CuCrO2 in P63/mmc, temperature: 300
functional: Boltzmann equation in r2SCAN+U
remark: without scattering by spins
r2SCAN+U direction-averaged lattice thermal conductivity κL at 300 K: 67.8 W/m-K
r2SCAN+U BTE phonon thermal conductivity κph in the direction of poorest heat conduction at 300 K: 62.82 W/m-K
κL,max/κL,min at 300 K from the r²SCAN+U phonon BTE: 1.24
expt.: CuCrO2 (R-3m): thermal conductivity = 5.5 W/(m K) (polycrystal, 300 K)

O6 Rh3 V1 in R3, #146, temperature: 300
functional: Boltzmann equation in r2SCAN+U
remark: without scattering by spins
r2SCAN+U direction-averaged lattice thermal conductivity κL at 300 K: 37.0 W/m-K
r2SCAN+U BTE phonon thermal conductivity κph in the direction of poorest heat conduction at 300 K: 36.61 W/m-K
κL,max/κL,min at 300 K from the r²SCAN+U phonon BTE: 1.03

F4 Fe1 Mg1 in Cmmm, #65, temperature: 300
functional: Boltzmann equation in r2SCAN+U
remark: without scattering by spins
r2SCAN+U direction-averaged lattice thermal conductivity κL at 300 K: 9.70 W/m-K
r2SCAN+U BTE phonon thermal conductivity κph in the direction of poorest heat conduction at 300 K: 8.14 W/m-K
κL,max/κL,min at 300 K from the r²SCAN+U phonon BTE: 1.46

C2 Co1 Mg1 O6 in R3̄, #148, temperature: 300
functional: Boltzmann equation in r2SCAN+U
remark: without scattering by spins
r2SCAN+U direction-averaged lattice thermal conductivity κL at 300 K: 10.6 W/m-K
r2SCAN+U BTE phonon thermal conductivity κph in the direction of poorest heat conduction at 300 K: 9.75 W/m-K
κL,max/κL,min at 300 K from the r²SCAN+U phonon BTE: 1.13

Cu4 Ni1 O8 Rh2 Sn1 in P2/m, #10, temperature: 300
functional: Boltzmann equation in r2SCAN+U
remark: without scattering by spins
r2SCAN+U direction-averaged lattice thermal conductivity κL at 300 K: 30.7 W/m-K
r2SCAN+U BTE phonon thermal conductivity κph in the direction of poorest heat conduction at 300 K: 26.05 W/m-K
κL,max/κL,min at 300 K from the r²SCAN+U phonon BTE: 1.29

Mg4 O5 V1 in R3̄m, #166, temperature: 300
functional: Boltzmann equation in r2SCAN+U
remark: without scattering by spins
r2SCAN+U direction-averaged lattice thermal conductivity κL at 300 K: 26.9 W/m-K
r2SCAN+U BTE phonon thermal conductivity κph in the direction of poorest heat conduction at 300 K: 17.84 W/m-K
κL,max/κL,min at 300 K from the r²SCAN+U phonon BTE: 1.76

Cu1 O3 Ta1 in R3̄c, #167, temperature: 300
functional: Boltzmann equation in r2SCAN+U
r2SCAN+U direction-averaged lattice thermal conductivity κL at 300 K: 5.92 W/m-K
r2SCAN+U BTE phonon thermal conductivity κph in the direction of poorest heat conduction at 300 K: 5.54 W/m-K
κL,max/κL,min at 300 K from the r²SCAN+U phonon BTE: 1.21
mean phonon Γ/ω (r2SCAN+U, 300 K): 3.7 %
relative contribution of phonon coherences to the lattice thermal conductivity at 300 K (BTE, r2SCAN+U): 10.00 %

Ba2 Fe1 O6 W1 in I4/mmm, #139, temperature: 300
functional: Boltzmann equation in r2SCAN+U
remark: without scattering by spins
r2SCAN+U direction-averaged lattice thermal conductivity κL at 300 K: 4.70 W/m-K
r2SCAN+U BTE phonon thermal conductivity κph in the direction of poorest heat conduction at 300 K: 4.46 W/m-K
κL,max/κL,min at 300 K from the r²SCAN+U phonon BTE: 1.18

CuO in P42/mmc, temperature: 300
functional: Boltzmann equation in r2SCAN+U
remark: without scattering by spins
r2SCAN+U direction-averaged lattice thermal conductivity κL at 300 K: 56.6 W/m-K
r2SCAN+U BTE phonon thermal conductivity κph in the direction of poorest heat conduction at 300 K: 32.59 W/m-K
κL,max/κL,min at 300 K from the r²SCAN+U phonon BTE: 2.11
expt.: CuO (C2/c): thermal conductivity = 17.65 W/(m K) (300 K)

B2 Ni1 O6 Sn1 in R3̄, #148, temperature: 300
functional: Boltzmann equation in r2SCAN+U
remark: without scattering by spins
r2SCAN+U direction-averaged lattice thermal conductivity κL at 300 K: 17.0 W/m-K
r2SCAN+U BTE phonon thermal conductivity κph in the direction of poorest heat conduction at 300 K: 14.59 W/m-K
κL,max/κL,min at 300 K from the r²SCAN+U phonon BTE: 1.25

F6 Mg1 Mn1 in R3̄, #148, temperature: 300
functional: Boltzmann equation in r2SCAN+U
remark: without scattering by spins
r2SCAN+U direction-averaged lattice thermal conductivity κL at 300 K: 8.50 W/m-K
r2SCAN+U BTE phonon thermal conductivity κph in the direction of poorest heat conduction at 300 K: 7.55 W/m-K
κL,max/κL,min at 300 K from the r²SCAN+U phonon BTE: 1.38

Cr2 Ni1 O7 in P6₃/m, #176, temperature: 300
functional: Boltzmann equation in r2SCAN+U
remark: without scattering by spins
r2SCAN+U direction-averaged lattice thermal conductivity κL at 300 K: 2.79 W/m-K
r2SCAN+U BTE phonon thermal conductivity κph in the direction of poorest heat conduction at 300 K: 2.79 W/m-K
κL,max/κL,min at 300 K from the r²SCAN+U phonon BTE: 1.00